## Sb3Ga2PAs4 (space group R3m)
PET-OMat-S (machine-learned potential) results
remark: doubtful: the cells may differ in a second way, such as a distortion that only some of them made, so their differences needn't come from the stated change
atomic volume: 25.1 Å3/atom

## Heusler MgNi2In, ε_biax = +1.5% in the (001) plane
MACE-MPA-0 (machine-learned potential) results
atomic volume: 15.0 Å3/atom

## Co2CO (space group No. 187)
SevenNet-0 (machine-learned potential) results
atomic volume: 8.8 Å3/atom

## 2H-MoS2 (space group P63/mmc)
rev-vdW-DF2 results
atomic volume: 17.9 Å3/atom
experiment: volume 17.86 Å³/atom (diffraction)

## ordered Sc0.6Ga0.4N (space group No. 12)
PET-OMAD-S (machine-learned potential) results
atomic volume: 10.5 Å3/atom

## tetragonal caesium superoxide, at a pressure of 2 GPa
PET-OMAD-S (machine-learned potential) results
atomic volume: 20.7 Å3/atom
experiment: CsO2 (I4/mmm) at ambient pressure: volume 24.55 Å³/atom (diffraction)

## Mn6SiSnC2 (space group No. 123), ε_biax = -1.2% in the (001) plane
PET-OMat-S (machine-learned potential) results
atomic volume: 10.9 Å3/atom

## Co7PtPd6 (space group No. 123), at a pressure of 8 GPa
PBEsol results
atomic volume: 12.3 Å3/atom

## GdLiAl3 (space group No. 107)
PBEsol results
atomic volume: 18.9 Å3/atom

## ordered NbAs0.25P0.75 (space group No. 5), +3% uniaxial strain parallel to [010]
PBEsol results
atomic volume: 16.2 Å3/atom

## HfAu2 (space group No. 139)
PBEsol results
atomic volume: 17.9 Å3/atom

## In2GaSb3 (space group No. 119)
PET-MAD-S 1.6 (machine-learned potential) results
atomic volume: 32.9 Å3/atom

## Pb6S5Se (space group No. 164), ε_biax = +4.5% in the (0001) plane
CHGNet 0.3.0 (machine-learned potential) results
atomic volume: 28.1 Å3/atom

## Pb2MnNbO6 (space group No. 11)
PBE+U results
atomic volume: 13.5 Å3/atom

## Hg2BiCl (space group No. 160), at a pressure of 0.5 GPa
PET-OMat-S (machine-learned potential) results
atomic volume: 37.8 Å3/atom

## Rb4HgP2 (space group R-3m)
PBEsol results
atomic volume: 38.9 Å3/atom

## GaAlO3 (space group No. 160)
MACE-MPA-0 (machine-learned potential) results
atomic volume: 10.0 Å3/atom

## molybdenum (space group No. 229), ε_biax = +2.4% in the (001) plane
PBEsol results
atomic volume: 15.8 Å3/atom
experiment: unstrained Mo (Im-3m): volume 15.58 Å³/atom (diffraction)

## LaRu3Si2 (space group No. 191), -1.5% uniaxial strain parallel to [0001]
r²SCAN+SOC results
remark: doubtful: it relaxed to a cell whose proportions differ from the given one's by over 8%
atomic volume: 16.6 Å3/atom
experiment: unstrained LaRu3Si2 (P63/m): volume 16.55 Å³/atom (diffraction)

## FeGeSi (space group Cmmm), -3% biaxial strain in the (001) plane
PBEsol results
atomic volume: 12.4 Å3/atom

## ordered MgS0.5Se0.5 (space group No. 115)
r²SCAN+D3(BJ) results
atomic volume: 23.9 Å3/atom

## ordered Ge0.2Sn0.8C (space group No. 160)
LDA results
atomic volume: 14.7 Å3/atom

## HfZrTi2O8 (space group No. 6), -1.5% uniaxial strain parallel to [010]
MACE-MPA-0 (machine-learned potential) results
atomic volume: 11.1 Å3/atom

## CaIn2 (space group No. 194), ε_biax = -1.2% in the (0001) plane
r²SCAN results
atomic volume: 26.6 Å3/atom